Benchmark for Na2C2 (I41/acd)

Volume
- calculated, CHGNet 0.3.0 (machine-learned potential): 18.23 Å³/atom
- calculated, DFT (LDA): 16.57 Å³/atom
- calculated, PET-OMAD-S (machine-learned potential): 17.67 Å³/atom
- calculated, DFT-PBEsol: 17.62 Å³/atom
- calculated, DFT-r2SCAN: 17.67 Å³/atom
- calculated, MACE-MPA-0 (machine-learned potential): 17.99 Å³/atom
- calculated, PET-OMat-S (machine-learned potential): 18.19 Å³/atom
- calculated, DFT-PBE: 17.99 Å³/atom
- calculated, SevenNet-l3i5 (machine-learned potential): 18.17 Å³/atom
- calculated, PBEsol+D3(BJ): 16.77 Å³/atom
- measured: 18.12 Å³/atom (diffraction)

Formation energy
- calculated, DFT-r2SCAN: 0.114 eV/atom
- calculated, DFT-PBEsol: 0.293 eV/atom
- calculated, DFT-PBE: 0.157 eV/atom
- calculated, DFT (LDA): 0.362 eV/atom
- calculated, PET-OMat-S (machine-learned potential): 0.154 eV/atom
- calculated, PET-OMAD-S (machine-learned potential): 0.294 eV/atom
- measured: 17.16 kJ/mol, or 0.04446 eV/atom (formation enthalpy, 298 K)